compound; space group; system; theory; remark; result; experiment
Sn2WMo2S10; Cm; -; rVV10; -; atomic volume 21 Å^3/atom; -
ordered Cd0.5Hg0.5S0.75Se0.25; Pm; P_Se, site fraction 1/4; PET-OMat-S (machine-learned potential); -; substitution energy E_sub 1.3 eV; -
Zr4MoIr3; I4/mmm; neutral Ir_Zr, 32-site supercell, all Δμ = 0 relative to the elemental phases; HSE; doubtful: it includes the strain energy of another functional's geometry; defect formation energy 2.6 eV; -
Ga3BN3P (11-20) surface; P3m1; 6.4 Å thick layer; r²SCAN; -; theoretical bandgap energy 1.5 eV; -
BaAlSnH; P3m1; (11-20) surface, 4.6 Å film; r²SCAN+rVV10; doubtful: it includes the strain energy of another functional's geometry; γ_surf 0.9 J/m^2; -
UCo4B; P6/mmm; Hf_U (18-fold site), site fraction 1/6; GGA-PBEsol; doubtful; "mean density of states in a window of roughly ±0.4 eV centred on EF 1.176 states/eV per atom; spin polarisation in the vicinity of the Fermi level -28.30 %; net μ_spin per cell 5.711 Bohr magnetons; highest spin magnetic moment among all atomic sites 1.024 Bohr magnetons"; -
La2AlSi; P21/m; -; LDA; doubtful: it includes the strain energy of another functional's geometry; formation energy -0.6 eV per atom; -
Ti6Al7; R-3m; neutral V_Al (6-fold site), Ti-rich limit, 52-atom supercell; SevenNet-l3i5 (machine-learned potential); -; defect formation energy 0.7 eV; -
HfTi5N4O6; Cm; P substituting for N (site 1 of 4), 1 in 12; r²SCAN+D3(BJ)-ATM; -; substitution energy E_sub 3.1 eV; -
β′-Mg9Si5; -; -; r²SCAN+SOC; -; mean density of states in a window of roughly ±0.4 eV centred on EF 0.067 states/eV per atom; -
Zr2PdSb3; P-4m2; neutral Zr_Sb (5-fold site), 24-site supercell; LDA; -; mean density of states in a window of roughly ±0.4 eV centred on EF 0.655 states/eV per atom; -
double perovskite Sc2MnNiO6 (010) surface; -; 8.0 Å thick layer; PBEsol+U; not the ground state; highest spin magnetic moment among all atomic sites 2.996 Bohr magnetons; -
Mg6In8Ga; R-3; neutral In interstitial, 30-atom cell, from the pure elements; r²SCAN; doubtful: it includes the strain energy of another functional's geometry; defect formation energy 0.4 eV; -
BaZnSn; Cmcm; -; GGA-PBEsol; -; atomic volume 30 Å^3/atom; BaZnSn (P63/mmc): volume 31.37 Å³/atom (diffraction)
Cu2ZnAlSe4; I-42m; -; HSEsol; -; mean density of states in a window of roughly ±0.4 eV centred on EF 0.391 states/eV per atom; -
ordered BaGaAlSe3.5S0.5; Cm; -; PET-OMAD-S+D3(BJ) (machine-learned potential); -; "shear modulus (VRH average) 17.63 GPa; polycrystalline Young's modulus (Hill) 45.01 GPa; largest normal-mode wavenumber at the simulation cell's Brillouin-zone center 421.4 cm-1; ΔE_mix vs. P4/nbm BaGaAlS4 and P4/nbm BaGaAlSe4 1.907 meV/atom; VRH Poisson's ratio 0.276; polycrystalline P-wave velocity 3.461 km s⁻¹"; -
Ga6P3As2Sb; Pm; neutral V_Ga (site 3 of 6), 24-site supercell, all Δμ = 0 relative to the elemental phases; LDA; doubtful: it includes the strain energy of another functional's geometry; defect formation energy 2.9 eV; -
FePd3Pt; Cm; -; MACE-MPA-0 (machine-learned potential); -; bulk modulus B 183 GPa; -
ZnVO3; Cmcm; -; PBEsol+U+SOC; -; magnetic moment per atom 0.2 μB/atom; -
V3Mo2Al; P4/mmm; -; r²SCAN; -; theoretical bandgap energy 0.0 eV; -
CuGePS; R3m; (11-20) surface, 7.5 Å film; GGA-PBEsol; -; γ_surf 0.7 J/m^2; -
PtNi2Cu5 (100) surface; I4/mmm; 9.0 Å thick layer; MACE-MPA-0 (machine-learned potential); -; γ_surf 1.7 J/m^2; -
MgPt2; I41/amd; neutral Mg_Pt (next to 4 Mg and 8 Pt), 24-site supercell; r²SCAN+SOC; -; mean density of states in a window of roughly ±0.4 eV centred on EF 0.416 states/eV per atom; -
ScInZnSe3; Cmcm; (110) surface, 11.2 Å film; HSE; -; electron affinity (EA) 3.2 eV; -